Al2PAs in P-4m2, +1.5% shear strain between [001] and [110] / r²SCAN / calculated energy band gap: 1.74 eV
SbVTe4 in P-6m2, hexagonal / DFT-LDA / net magnetic moment μ: 0.14 μB/atom
NiBr2 in P-3m1, trigonal / DFT-LDA / net magnetic moment μ: 0.67 μB/atom
rocksalt MgO, (111) biaxial strain, ε = -1.6% / GGA-PBE / minimum optical phonon frequency ω_min at the Γ point (imaginary modes negative): 396.3 1/cm / direction-averaged optical dielectric constant: 3.131 / direction-averaged n(0): 1.769 / double refraction (ne − no): 0.010 [lab value: unstrained MgO (Fm-3m): refractive index 1.7 (approximate); unstrained MgO (rocksalt, Fm-3m): electronic permittivity 2.95 (single crystal, 295 K, infrared reflectance)]
HfW2TiO8 in P2/m / GGA-PBEsol / unit-cell parameter a: 4.812 Å / b-axis length: 2.927 Å / cell parameter along the c axis: 9.627 Å / mass density: 8.844 g/cc / nearest-neighbor distance averaged over all atoms: 1.983 Å / angle β between the conventional lattice vectors a and c: 91.42 degrees
tetragonal perovskite TiBaO3 / GGA-PBEsol / atomic volume: 12.8 Å³ per atom [lab value: volume 12.85 Å³/atom (diffraction)]
cubic GaSb / DFT-LDA / Voigt–Reuss–Hill shear modulus: 33.37 GPa / Young's modulus E in the Hill approximation: 83.48 GPa / elastic stiffness constant C11: 87.06 GPa / elastic stiffness constant C12: 40.21 GPa / elastic stiffness constant C44: 42.31 GPa / Poisson's ratio νH in the Hill approximation: 0.251 [lab value: shear modulus 34.2 GPa (isotropic average of measured elastic constants), Young's modulus 88 GPa (zincblende, isotropic polycrystal average), C11 88.4 GPa (cubic, single crystal), C12 40.27 GPa (zinc blende, 300 K), C44 43.3 GPa (cubic, 298 K), Poisson's ratio 0.31 (zincblende)]
CuAlO2 in R-3m / PET-OMAD-S (machine-learned potential) / atomic volume: 9.2 Å³ per atom [lab value: volume 10.04 Å³/atom (diffraction)]
Mg2Cd2S3Se in P3m1 / GGA-PBE / calculated energy band gap: 1.28 eV
V2MgO6 in C2/m, monoclinic, +1.6% strain applied along the [100] axis / GGA-PBE (remark: doubtful) / me*: 2.82 m_0
Ir3RhO8 in Cmmm, orthorhombic / MACE-MPA-0 (machine-learned potential) (remark: without LO-TO splitting) / ω_max(Γ): 649 1/cm
TaSi3C4 in P3m1, trigonal / MACE-MPA-0 (machine-learned potential) / Voigt–Reuss–Hill shear modulus: 92.37 GPa / Young's modulus E in the Hill approximation: 239.1 GPa / elastic stiffness constant C11: 346.1 GPa / elastic stiffness constant C12: 114.9 GPa / elastic stiffness constant C13: 116.5 GPa / elastic stiffness constant C33: 353.6 GPa
half-Heusler FeVSb / HSE03 / calculated energy band gap: 1.29 eV
Al6Ru3Ti in Amm2, orthorhombic / r²SCAN / atomic volume: 14.1 Å³ per atom
WSeS in P-6m2, +2.4% biaxial strain in the (0001) plane, other dimensions held / HSE06@PBE / calculated energy band gap: 0.95 eV [lab value: WSeS (P3m1): optical gap 1.89 eV (film, 1 layer, 4 K, reflectance contrast and photoluminescence)]
In2SeS in P-6m2, hexagonal / PBE+D3(BJ) / nearest-neighbor distance averaged over all atoms: 2.598 Å / unit-cell parameter a: 3.960 Å / In-site bond length averaged over the 4 nearest neighbours: 2.647 Å
zincblende BP in F-43m, cubic / GGA-PBEsol (remark: without LO-TO splitting) / ω_max(Γ): 811 1/cm [lab value: highest zone-centre phonon 794 cm⁻¹ (zinc blende, 300 K, Raman scattering)]
wurtzite SiGe, +2.4% strain applied along the [11-20] axis / revPBE / E_strained − E_unstrained: 5.462 meV per atom / uniaxial stress σ (positive in tension): 3.212 GPa
stannite Cu2MnSnS4 in I-42m / GGA-PBEsol / atomic volume: 19.6 Å³ per atom
Ti3NbHf2C6 in C2/m, monoclinic, (001) biaxial strain, ε = -2.4% / GGA-PBEsol / calculated energy band gap: 0.00 eV
Cs2SnPbCl6 in P4/mmm / MACE-MPA-0 (machine-learned potential) / minimum optical phonon frequency ω_min at the Γ point (imaginary modes negative): -84.68 1/cm
ZnCdTe2 in P3m1, trigonal, (0001) biaxial strain, ε = -0.8% / GGA-PBEsol / out-of-plane strain normal to (0001): 0.543 %
HgMnPb2O4 in P4/mmm, tetragonal, at 5 gigapascals / RPBE / calculated energy band gap: 0.00 eV
AuCo3 in Pm-3m, cubic, +4.5% strain applied along the [111] axis / GGA-PBEsol / N(E) within ~0.2 eV of EF: 1.087 states/eV per atom / Fermi velocity averaged over the Fermi surface: 3.118 10⁵ m/s / spin polarisation near the Fermi level: -74.34 % / maximum site-projected spin moment: 1.812 μ_B / E_strained − E_unstrained: 24.57 meV per atom / uniaxial stress σ (positive in tension): 13.76 GPa